DFT results

DFT-LDA gives NiGe (#198) (cell parameters taken from NiSi) a calculated bandgap of 0.0 eV.
r2SCAN meta-GGA gives In3Al2LaTe6 (#8) a ΔHf of -0.6 eV/atom.
HSE06 hybrid DFT predicts that ZrAl3-type Pd3In (I4/mmm) (-1% biaxial strain in the (100) plane) has a lowest optical phonon frequency at Γ (imaginary shown as negative) of 100.7 cm^-1.
vdW-DF3-opt1 predicts that MgSc2In3 (P2/m) has an average volume per atom of 22 Å3/atom.
BEEF-vdW predicts that 4H-ZnS (#186) (+1% [0001] uniaxial strain) has an average volume per atom of 21 Å3/atom. When unstrained ZnS (4-layer polytype, P63mc) is measured, the volume is 19.81 Å³/atom (diffraction).
DFT (PBEsol) predicts that TlLi2PBr6 (#148) has a bulk modulus B0 of 16 GPa.
HSE06 hybrid DFT predicts that HgCdSTe (#160) ((10-10) in-plane biaxial strain of -3.6%) has an E(ε) − E(0) of 18.16 meV atom⁻¹ and a ⟨σ∥⟩ (tension positive) of -2.659 GPa.
r2SCAN meta-GGA predicts that Pt3HfMg2 (#123) has a ΔHf of -1.0 eV/atom.
MACE-MPA-0 (machine-learned potential) gives GaAgPtPd (#139) ((001) in-plane biaxial strain of +2%) (remark: without LO-TO splitting) a highest-frequency Γ mode without LO–TO splitting of 186 cm^-1.
DFT (PBEsol) predicts that BaNaSF (#129) (+1.2% [001] uniaxial strain) (remark: without LO-TO splitting) has a highest-frequency Γ mode without LO–TO splitting of 318 cm^-1.
r2SCAN meta-GGA predicts that VTa4C2N3 (#156) has a D(E) averaged from about 0.2 eV below to about 0.2 eV above EF of 0.469 states/eV per atom.
r2SCAN meta-GGA predicts that WTi2Si2 (#127) has a D(E) averaged from about 0.2 eV below to about 0.2 eV above EF of 0.370 states/eV per atom.
HSE06+D3 predicts that AuC2N3 (#63) ((001) in-plane biaxial strain of +2.4%, no out-of-plane cell relaxation) has a calculated bandgap of 3.8 eV.
MACE-MPA-0 (machine-learned potential) gives NbMoZrN3 (#156) a lowest optical phonon frequency at Γ (imaginary shown as negative) of 69.18 cm^-1.
r2SCAN+D3(BJ) gives RuOI2 (#71) a D(E) averaged from about 0.2 eV below to about 0.2 eV above EF of 0.453 states/eV per atom and a Fermi velocity averaged over the Fermi surface of 5.373 10⁵ m/s.
vdW-DF3-opt2 gives PbSi3CGe3 (#25) a D(E) averaged from about 0.2 eV below to about 0.2 eV above EF of 0.027 states/eV per atom.